First-principles data

When Au1 Hf5 Zn4 (space group P4/mmm, #123) is calculated with r2SCAN, the theoretical bandgap energy is 0.00 eV. When Fe2 I8 Mn1 (space group C2/m, #12) is calculated with r²SCAN+U+rVV10, the theoretical bandgap energy is 1.27 eV. When Cu1 Fe4 La3 O15 Sr2 (space group R-3m, #166) is calculated with HSE06, the theoretical bandgap energy is 0.00 eV. When Rb2KCuF6 (space group I4/m) is calculated with r2SCAN, the theoretical bandgap energy is 2.34 eV. When Ge6 Ru7 Ti4 (space group Im-3m, #229) is calculated with r2SCAN, the theoretical bandgap energy is 0.00 eV. When Br8 K3 Li3 Mg1 (space group R-3m, #166) is calculated with HSE06, the theoretical bandgap energy is 5.46 eV. When Cd1 Mg1 S2 (space group Pna2_1, #33) is calculated with HSE06, the theoretical bandgap energy is 3.32 eV. We ran HSE06 on Li4MnTiW2O12 (space group P1) and found that its theoretical bandgap energy is 2.97 eV. In experiments on GaPO4 (P3121), the band gap is 7.1 eV. When α-GaPO4 (space group P3_121, #152) is calculated with HSE06, the theoretical bandgap energy is 6.68 eV. When C16H12MnN2O4 (space group P-1, #2) is calculated with HSE06, the theoretical bandgap energy is 2.66 eV. When Au2 Ca5 Sb1 (space group I4/mcm, #140) is calculated with r2SCAN, the theoretical bandgap energy is 0.00 eV. We ran r²SCAN+rVV10 on Br1 Hg2 Rb1 S2 (space group P2_1/m, #11) and found that its theoretical bandgap energy is 2.72 eV. Experimentally, Bi1 O4 P1 (P21/m) has a band gap of 4.54 eV (powder, diffuse reflectance). When Bi1 O4 P1 (space group P2_1/m, #11) is calculated with GW (G0W0 from r²SCAN), the theoretical bandgap energy is 6.24 eV. We ran HSE06 on B4 Ba2 Se13 (space group P2_1/c, #14) and found that its theoretical bandgap energy is 2.25 eV. When NaAg2Bi3S6 (space group C2/m) is calculated with HSE06, the theoretical bandgap energy is 1.35 eV. Measurements on AgAlSe2 (I-42d) find a band gap of 2.5 eV. We ran HSE06 on AgAlSe2 (space group R-3m) and found that its theoretical bandgap energy is 1.78 eV.